DFT results

SnGe2O6 (C2), -2.4% biaxial strain in the (001) plane | DFT (PBE) | strain-induced change in total energy 3.589 meV atom⁻¹ | average in-plane stress (tensile positive) -1.283 GPa
Se3 Ta2 Te1 (P3m1) | MACE-MPA-0 (machine-learned potential) (remark: doubtful: it includes the strain energy of another functional's geometry) | E_form -0.7 eV/atom
rock-salt indium monoarsenide | DFT (PBEsol) | volume 23 Å^3/atom [lab value: InAs (F-43m): volume 27.79 Å³/atom (diffraction)]
C15 ZrV2 | PET-OMat-S (machine-learned potential) | volume 17 Å^3/atom [lab value: volume 17.01 Å³/atom (diffraction)]
Mn1 Rb2 Te2 (Ibam) | PBEsol+U | highest spin magnetic moment among all atomic sites 4.500 μ_B
Nb2 S2 Se1 Te1 (P3m1), P3m1 ordering, 23% unlike pairs | DFT (PBEsol) (remark: doubtful) | N(E) within ~0.4 eV of EF 0.787 states/eV per atom
Ba1 Hf2 O6 Pb1 (Amm2) | DFT (PBEsol) | E_form -3.1 eV/atom
InGaAl2AsP2Sb (Pm), +1.5% shear strain between [001] and [010] | HSE06@PBE | computed direct gap Eg,dir 0.938 eV